Calculated properties

formula, space group, experiment, theory, computed smallest direct gap [eV]
Rb2PbW3O12, R32, -, HSE06 hybrid DFT, 4.05
Ba3HfSnSe4S3, "P63, #173", -, HSE06 hybrid DFT, 0.76
InZrF7, P21/c, -, HSE06 hybrid DFT, 8.18
CsCu3Co4Ge2O12, "Amm2, #38", -, r²SCAN+U, 2.35
silver orthovanadate (Ag3VO4), "I-42m, #121", -, HSE06 hybrid DFT, 2.36
CaVSiO4, "Pnma, #62", -, r2SCAN meta-GGA, 1.91
chalcopyrite silver aluminum ditelluride, -, band gap 2.3 eV, r²SCAN+rVV10, 1.71
In2SeS, Pmn21, -, r²SCAN+rVV10, 1.81